Co₂FeSi (space group Fm-3m) was studied in PBE0, where its a-axis length equals 5.612 Å. Experimentally, Co2FeSi (Fm-3m) has a = 5.66 Å (L2_1, single crystal, Laue diffraction).
Within rev-vdW-DF2, B20 cobalt monosilicide is found to have a bulk elastic modulus of 222 GPa. In experiments on it, the bulk modulus is 207 GPa.
Within PBEsol, AlB2-type lutetium diboride is found to have a volume per atom of 10.9 A^3/atom. In experiments on it, the volume is 11.26 Å³/atom (diffraction).
Within r2SCAN+D4, zirconium trisulfide (space group P2₁/m) is found to have a formation energy from the elements of -1.44 eV per atom. In the lab, it shows a formation enthalpy of -619.8 kJ/mol, or -1.606 eV/atom (powder, assessed value from Chemical Thermodynamics of Zirconium).
Within rev-vdW-DF2, cobalt diphosphide (space group P2₁/c) is found to have an a-axis length of 5.533 Å, a lattice parameter b of 5.535 Å, a c of 5.604 Å and a beta of 114.47 degrees. In experiments on it, a = 5.55, b = 5.54, c = 5.61 Å (powder, on the paper's own axes).
HgCdSBr (space group Cmmm) was studied in r2SCAN+rVV10, corrected for spin-orbit coupling, where its formation energy from the elements equals -0.34 eV per atom.
Within RPBE, Mn2Mo3O8 (space group P63mc) is found to have a volume per atom of 11.9 A^3/atom. As measured, it has a volume of 11.50 Å³/atom (diffraction).
half-Heusler HfCoSb (space group F-43m) was studied in MS2, where its elastic stiffness constant C33 equals 306 GPa, its elastic stiffness constant C44 equals 81.5 GPa and its elastic stiffness constant C66 equals 81.5 GPa.
Within HSE06+D3, CsCdInTe₃ (space group C2/c) (remark: it relaxed far from the starting structure) is found to have a formation energy from the elements of -0.73 eV per atom.
calcite-type iron carbonate was studied in r2SCAN+rVV10, with HSE06's ε∞, where its low-frequency dielectric constant equals 7.8. Experiment gives it a static permittivity of 7 (siderite, mineral, radio to microwave frequency).
EuCd2P2 (space group P-3m1) was studied in r2SCANh, where its computed smallest direct gap equals 0.79 eV. Experimentally, it has a band gap of 1.23 eV (4 K, infrared transmission edge).
SrMgSnSe4 (space group Fdd2) was studied in PBE, where its formation energy from the elements equals -1.11 eV per atom.